First-principles data

* B2NP in P3m1: PBE calculated largest energy gap near the Fermi level 0.281 eV, calculated energy gap between occupied and unoccupied states 0.281 eV
* GaN2Sc in P3m1: PBE ΔE_f -1.00 eV atom⁻¹
* CdMg2O3(010) surface in Immm, 4.5 Å film: PBE0@PBE calculated E_g (direct) 3.849 eV
* CdHgS3Zn(010) surface in Cm, 8.1 Å film: HSE06@PBE calculated E_g (direct) 2.349 eV
* HfN2W in P3, neutral V_{W} center (6-fold site), 36-atom cell, from the pure elements: LDA (remark: doubtful: it includes the strain energy of another functional's geometry) energy of formation 3.61 eV
* AlInSb2(11-20) surface in P3m1, 6.7 Å film: PBEsol valence band maximum below the vacuum level 4.97 eV
* CrFe2Al in Fm-3m, (110) surface, 5.9 Å film: PBEsol (remark: doubtful) DOS within ~0.2 eV of E_F 1.077 states/eV per atom, DOS spin polarization near E_F -36.64 %, largest local spin magnetic moment μ_spin 1.740 Bohr magnetons
* SSe3W2 in P3m1, Bi_{S} center, 1 in 4: PBE+D3(BJ) unit cell dimension a 3.263 angstrom, unit cell dimension c 12.98 angstrom, avg. dopant–NN distance (3 neighbors) 2.858 angstrom, change in cell volume per atom 3.841 %
* Hf4ZrSe10 in C2/m, sheet, 1 layer: HSE06@PBE valence band maximum below the vacuum level 5.99 eV
* Ga2SeTe in P3m1, two-dimensional crystal, 2 layers: HSE06@PBE calculated E_gap 1.62 eV [experimental value: GaTe0.5Se0.5 (alloy, monoclinic, C2/m): band gap = 1.8 eV (nanostructure, photoluminescence)]
* ScZrCo4 in F-43m, neutral Sc-on-Co antisite, 24-atom cell: PBEsol average nearest-neighbor outward relaxation at the defect site 0.066 angstrom, displacement d_max of the most displaced host atom 0.109 angstrom
* Ca3GeS in Pnma: r²SCANh calculated largest energy gap near the Fermi level 1.310 eV, calculated energy gap between occupied and unoccupied states 1.310 eV
* MnCoPdNi in Pmm2, (110) surface, 4.2 Å film: PBEsol electron work function 4.88 eV
* FH6NaO6Te in R3, neutral H_{i} center, 30-atom cell: HSE06 calculated largest energy gap near the Fermi level 2.174 eV, calculated energy gap between occupied and unoccupied states 1.476 eV, cell spin magnetic moment 1 Bohr magnetons, largest local spin magnetic moment μ_spin 0.198 Bohr magnetons
* α-aluminum oxide: LDA average volume per atom 8.3 A^3/atom [experimental value: volume = 8.49 Å³/atom (298 K, diffraction)]
* AuCdSn2 in P-3m1, Pb_{Cd} center, 1 in 9: MACE-MPA-0 (machine-learned potential) substitution energy 0.37 eV